How well do first-principles methods describe DyAgSn (P63mc)?

Lattice constant a: calculated: DFT-PBEsol 4.677 Å | expt.: 4.683 Å (Guinier X-ray powder diffraction)
Lattice constant c: calculated: DFT-PBEsol 7.356 Å | expt.: 7.344 Å (Guinier X-ray powder diffraction)